Computed values

At the DFT-HSE06 level, orthorhombic perovskite CaVO3 shows a near-Fermi-level density of states (DOS, window half-width ≈ 0.4 eV) of 0.288 states/eV per atom. At the r2SCAN+D3(BJ) level, C14H12Cl6Si2 (P-1) (+1% biaxial strain in the (001) plane) shows an atomic volume of 13.3 Å³ per atom. In experiments on unstrained C14H12Cl6Si2 (P-1), the volume is 13.78 Å³/atom (293 K, diffraction). At the rVV10 level, C8H7BrO2 (P-1) (at 4 GPa) (remark: doubtful: two programs disagree under rVV10) shows a directional harmonic mean hole mass ⟨1/m_h*⟩⁻¹ of 2.030 m_e. According to PET-OMat-S (machine-learned potential), Si2 W3 (P4/mbm, #127) ((001) plane strained biaxially by -2%) has an atomic volume of 14.4 Å³ per atom. At the optB86b-vdW level, Cu1 Hf1 Li1 Sn4 Zr1 (Pmm2, #25) shows a 589 nm reflectivity of 54.65 %, a refractive index at a wavelength of 589 nm of 3.665, an extinction coefficient at 589 nm of 3.251, a refractive index at a wavelength of 193 nm of 0.905 and an extinction coefficient at 193 nm of 2.586. According to N12, CoNi3 (P-6m2) (+1.5% biaxial strain in the (0001) plane) has a mean Fermi velocity ⟨v_F⟩ of 2.179 10⁵ m/s, a spin polarization P close to the Fermi level of -79.50 %, a largest on-site spin moment of 1.634 Bohr magnetons, a strain-induced change in total energy of 5.190 meV per atom and a mean in-plane stress σ_∥ (positive = tensile) of 5.642 GPa. Measurements on unstrained CoNi3 (alloy, Fm-3m) find an ordered moment of 1.9 μB (for Co, neutron diffuse scattering). At the MACE-MPA-0 (machine-learned potential) level, Co6 Fe1 Pd1 (Pmm2, #25) shows a lowest zone-center optical phonon frequency (negative if imaginary) of 87.06 cm^-1. According to DFT-PBEsol, N2 Sc4 Se3 (C2/m, #12) has an effective mass of electrons of 0.65 m_e.